rigid-ion Morse (force field) gives cubic BaZrO3 [Pm-3m, #221] (-2% equibiaxial strain in (111)) an energy relative to the unstrained cell of 11.79 meV/atom and a mean in-plane stress, positive in tension of -6.524 GPa. PBEsol predicts that Ge1 Mo1 Si1 [I4mm, #107] (+2.4% biaxial strain parallel to (001), zero out-of-plane strain) has an energy relative to the unstrained cell of 22.73 meV/atom and a mean in-plane stress, positive in tension of 10.37 GPa. PBEsol gives Co6 Ta1 W1 [P4/mmm, #123] (-3.6% biaxial strain parallel to (001), zero out-of-plane strain) a density of states within about 0.2 eV of the Fermi level of 0.868 states/eV per atom, an energy relative to the unstrained cell of 68.24 meV/atom and a mean in-plane stress, positive in tension of -29.07 GPa. revPBE predicts that Te8 Ti1 W1 [P422, #89] (in the unit cell of HfWTe8) has a density of states within about 0.2 eV of the Fermi level of 0.303 states/eV per atom. PBEsol gives Au4 Er1 Re1 [F-43m, #216] (in the unit cell of ErRePt4) a magnetic moment of 0.51 μB/atom. PBEsol predicts that Al3 Ga1 N4 [C2/m, #12] has a hole mass (harmonic mean over directions) of 0.508 m_e. PBEsol predicts that In3 Ni3 Sn2 [Pm, #6] has a volume of 18.5 Å³/atom. PBEsol gives Al3 In1 P4 [P3m1, #156] (+3% equibiaxial strain in (11-20)) a computed smallest direct gap of 1.359 eV. LDA gives Br6 Na2 Os1 [Fm-3m, #225] (remark: doubtful) a formation energy of -0.96 eV/atom. HSE06 gives Si1 Sn1 [P6_3mc, #186] a computed smallest direct gap of 0.779 eV. PBEsol gives Al2 As1 Sb1 [P-4m2, #115] (under uniaxial strain of -1% in the [100] direction) a lattice constant c of 5.948 Å, a density of 4.034 g/cm³, a mean distance to the nearest neighbour of 2.527 Å, a shortest distance from Al to its first shell of neighbours of 2.493 Å, a longest distance from Al to its first shell of neighbours of 2.627 Å and a mean transverse strain of 0.258 %. r²SCAN predicts that C5 Si3 Ti2 [P3m1, #156] (pressurized to 5 GPa) has a mean electronic relative permittivity of 10.32 and a long-wavelength refractive index (mean over directions) of 3.212. PET-OMat-S (machine-learned potential) predicts that Sn1 Te2 Zn1 [R-3m, #166] has a lowest optical phonon at the zone centre (negative if imaginary) of -28.24 cm⁻¹. LAK predicts that C1 O6 Si2 [C2, #5] (remark: doubtful: it includes the strain energy of another functional's geometry) has a formation energy of -2.34 eV/atom. r²SCAN predicts that LiMg2Pd [Fm-3m] has a density of 4.039 g/cm³, a mean distance to the nearest neighbour of 2.786 Å, a lattice constant a of 6.434 Å and a mean distance from the Pd site to its 8 nearest neighbours of 2.786 Å. HSE06@PBE gives rhombohedral perovskite KNbO3 (under uniaxial strain of +1% in the [11-20] direction) a computed band gap of 4.12 eV. PBE predicts that Cd1 Hg1 Te3 Zn1 [P3m1, #156] (under uniaxial strain of +0.8% in the [11-20] direction) has a volume of 34.3 Å³/atom. r²SCAN predicts that Sn1 Te4 Zn3 [P4/mmm, #123] (pressurized to 4 GPa) has a density of states within about 0.2 eV of the Fermi level of 0.252 states/eV per atom. r²SCAN gives zinc-blende AlP [F-43m] (-1.6% biaxial strain in the (001) plane) an electron effective mass of 0.32 m_e. PBE gives Bi1 K1 O6 Zr2 [Amm2, #38] a formation energy of -2.63 eV/atom. MACE-MPA-0 (machine-learned potential) predicts that Ge1 O8 Si1 Sn2 [Pmmm, #47] (-1% equibiaxial strain in (100)) has an energy relative to the unstrained cell of 2.084 meV/atom and a mean in-plane stress, positive in tension of -3.138 GPa. HSE06@PBE predicts that W2SSe3 [P3m1] has a computed smallest direct gap of 1.849 eV. PBEsol predicts that Ru2PtNi [P4/mmm] has an elastic constant C13 of 240.4 GPa, an elastic constant C33 of 420.3 GPa, an elastic constant C44 of 195.0 GPa, a Poisson's ratio (Hill average) of 0.298, a longitudinal speed of sound in a polycrystal of 5.813 km/s and a transverse speed of sound in a polycrystal of 3.118 km/s. SevenNet-0 (machine-learned potential) predicts that Co1 Fe2 Ru1 [P4/mmm, #123] (remark: doubtful: it relaxed to a cell whose proportions differ from the given one's by over 8%) has a bulk modulus of 184 GPa. PET-OMat-S (machine-learned potential) gives C1 Ge1 Sn2 [P3m1, #156] a lowest optical phonon at the zone centre (negative if imaginary) of 54.19 cm⁻¹. GFN1-xTB (tight binding) gives Al1 As4 B3 [Imm2, #44] (remark: doubtful: the average over energy may be far from the value at the Fermi level itself, and can even change the other way) a density of states within about 0.4 eV of the Fermi level of 0.153 states/eV per atom. LDA predicts that GaAlAs2 [P3m1] has a computed band gap of 0.72 eV. MACE-MPA-0 (machine-learned potential) gives La1 O7 Sc1 Si2 [C2, #5] (remark: without LO-TO splitting) a highest zone-center phonon of 940 cm-1. PBEsol predicts that β-Mo2N (+1.5% equibiaxial strain in (001)) has a density of states within about 0.2 eV of the Fermi level of 0.676 states/eV per atom, an energy relative to the unstrained cell of 8.042 meV/atom and a mean in-plane stress, positive in tension of 7.282 GPa. SevenNet-0 (machine-learned potential) gives Ge3 Ti5 [P6_3/mcm, #193] (under uniaxial strain of -1.5% in the [0001] direction) an energy relative to the unstrained cell of 1.545 meV/atom and a uniaxial stress, positive in tension of -2.033 GPa. r²SCAN gives Sn3N4 [I-43d] an energy relative to the P63/m structure of 17.18 meV/atom. WC predicts that Lu3NbO7 [Cmmm] has a computed band gap of 2.56 eV. Measurements on Lu3NbO7 (alloy, Fm-3m) find a band gap of 3.8 eV (absorption edge in optical transmission).